DFT results

Formula, Symmetry, Case, lab value, Method, Remark, Result
hexagonal Zn2Mo3O8, P63mc, -, -, mBEEF, doubtful: it includes the strain energy of another functional's geometry, formation energy -1.9 eV per atom
tetragonal Ti5Al11, P4mm, "neutral Ti on the Al site (site 1 of 7), calculated in a cell of 32 atoms", -, TM, -, density of states within about 0.4 eV of the Fermi level 0.544 states/eV per atom
Ca2MnNi4As3, P-4m2, -, -, SOGGA11, not the ground state, density of states within about 0.4 eV of the Fermi level 0.708 states/eV per atom; spin polarisation near the Fermi level 4.01 %; largest spin moment on one atom 3.350 μB
orthorhombic ScGaAlN3, Cmc21, "neutral vacancy on the Sc sublattice, calculated in a cell of 24 atoms", -, DFT-PBEsol, -, net spin moment of the cell 2.949 μB; largest spin moment on one atom 0.804 μB
Y4RuPt3, P4/mmm, "neutral Pt vacancy (site 2 of 2), 32-atom cell", -, vdW-DF2, -, density of states within about 0.4 eV of the Fermi level 0.514 states/eV per atom
Hf5IrNi2, Fmmm, "neutral Hf vacancy (15-fold site), 32-atom cell, from the pure elements", -, DFT-r2SCAN, -, formation energy 2.7 eV
trigonal Cs2SiH6, P-3m1, "(11-20) surface plane, d_slab = 11.5 Å", -, PBEsol+D3, doubtful: it includes the strain energy of another functional's geometry, surface energy 0.4 J/m²
hexagonal ZrSe2, P-6m2, "2D form, number of layers: 3", "ZrSe2 (P-3m1): ionisation energy 6.12 eV (single crystal, (001) face, photoemission)", rev-vdW-DF2, doubtful, ionization energy 5.8 eV
UNCl, P4/nmm, "(100) surface, 3.8 Å film", -, HISS, -, ionization energy 6.2 eV
tetragonal CaIrPtSi2, P4/nmm, -, -, MVS, -, density of states within about 0.2 eV of the Fermi level 0.358 states/eV per atom
tetragonal Ba3MgAg2, P4/mmm, "(110) surface plane, d_slab = 11.4 Å", -, SevenNet-l3i5 (machine-learned potential), -, surface energy 0.2 J/m²
tetragonal BaZn2AlGe, I4mm, -, -, r2SCAN+SOC, -, density of states within about 0.2 eV of the Fermi level 0.312 states/eV per atom